DFT results

Crystal & Space group & measured & Functional & Volume [Å³ per atom] \\
\hline
B-tantalum(V) oxide & - & Ta2O5 (Pmmm): volume = 12.73 Å³/atom (diffraction) & DFT (r2SCAN) & 12.0 \\
Ag2InGaSe4 & I-4, no. 82 & - & hybrid DFT (HSE06) & 26.6 \\
K2P3 & Fddd, no. 70 & - & DFT (r2SCAN) & 28.8 \\
ErCo2In & Pmma & - & DFT (r2SCAN) & 17.7 \\